Simulation summary

Zr3TaTe8 [R-3m], 2D slab, 1L by LDA => electron work function 4.94 eV
Bi2CuO4 (100) [I4/mmm], t_film = 5.9 Å by LDA => electron work function 4.88 eV [experimental value: Bi2CuO4 (P4/ncc): work function = 5.79 eV (film, UPS secondary-electron cutoff)]
K2NaZnF6, thin film exposing the (110) face, thickness ≈ 9 Å, Cl substituted for the outermost F by HSE06 (remark: doubtful) => electron work function 6.05 eV
Fe3Co5 (11-20) [P3m1], t_film = 4.9 Å by HSE06 => electron work function 4.01 eV
TiNbSi4 (100) [C2/m], t_film = 13.6 Å by r²SCAN => electron work function 4.33 eV
Zr2RhAu6 (010) [C2/m], t_film = 7.7 Å by PBEsol => electron work function 4.58 eV
Ti2NbCN2 (110) [I4mm], t_film = 4.3 Å by r2SCAN+SOC => electron work function 2.86 eV
RuPtP (110) [F-43m], t_film = 11.8 Å by HSE06 => electron work function 4.96 eV
NbZnGa (100) [P4/nmm], t_film = 7.3 Å by r²SCAN => electron work function 4.50 eV
SrMgAgSn2 (100) [I-4m2], t_film = 9.2 Å by HSE06 (remark: doubtful) => electron work function 3.57 eV
Mg2ScZn [I4/mmm], (100) surface, 9.0 Å film by SOGGA => electron work function 3.65 eV
Sc2NO (010) [C2/c], t_film = 12.5 Å by r²SCAN => electron work function 3.18 eV
NbWTe4, 2D slab by PBEsol => electron work function 5.01 eV
Mg3RhPt2 (10-10) [P-3m1], t_film = 3.8 Å by PBEsol => electron work function 3.47 eV
Sc3Ta2NbC6, thin film exposing the (010) face, ~14 Å thick ({11-20} of the parent hexagonal lattice), outermost Sc replaced by Y by HSE06 => electron work function 3.35 eV
Ag9Cu (110) [Pmmm], t_film = 9.3 Å by PBEsol => electron work function 4.54 eV
AgInTiS3 (010) [Cmcm], t_film = 7.6 Å by r2SCAN+D3(BJ)-ATM => electron work function 4.40 eV
LaNiBN (100) [P4/nmm], t_film = 3.7 Å by r²SCAN => electron work function 2.65 eV
TiTaMo2 (010) [Cmcm], t_film = 8.9 Å by PBEsol => electron work function 4.64 eV
Ca4PdIn [C2/c], (100) surface, 8.5 Å film by vdW-DF2 => electron work function 1.52 eV
Y2PdGe2 (100) [P4/mbm], t_film = 13.5 Å by optB88-vdW => electron work function 3.49 eV
NiAu4Zn3 (110) [P4/mmm], t_film = 8.8 Å by SOGGA => electron work function 4.89 eV
Y3Rh2NiIn3 (10-10) [P-62m], t_film = 19.3 Å by r2SCAN+rVV10 => electron work function 3.40 eV
TiNb3C2P2 (11-20) [P3m1], t_film = 4.9 Å by LDA => electron work function 4.33 eV
Y3Al [Pm-3m], (111) surface, 5.4 Å film by SCAN+rVV10 => electron work function 3.65 eV
W2SnTe2S2Se2, 2D slab by r2SCAN+rVV10 (remark: doubtful) => electron work function 4.98 eV
Y6PdBi2 (10-10) [P-62m], t_film = 14.5 Å by r²SCAN => electron work function 3.02 eV
LaCoBN (100) [P4/nmm], t_film = 12.9 Å by HSEsol+SOC => electron work function 2.88 eV
RuPd2NiGe2 (100) [P42/nmc], t_film = 5.5 Å by r²SCAN => electron work function 4.64 eV
Ti7Rh (100) [Immm], t_film = 7.7 Å by LDA => electron work function 3.07 eV
Sr2PtZn (100) [P21/m], t_film = 11.5 Å by HISS => electron work function 3.06 eV
Au5AgZn4 (110) [P4/mmm], t_film = 6.4 Å by r²SCAN => electron work function 4.72 eV